Simulation summary

| Compound | Space group | measured | Theory | Remark | ω_max(Γ) [cm⁻¹] |
|---|---|---|---|---|---|
| RbFeMo2O8 | P-3m1 | - | r2SCAN+U | without LO-TO splitting | 984 |
| tetragonal potassium hydrogen difluoride | - | highest zone-centre phonon = 1450 cm⁻¹ (infrared absorption between 90 and 293 K) | HSEsol | without LO-TO splitting | 1494 |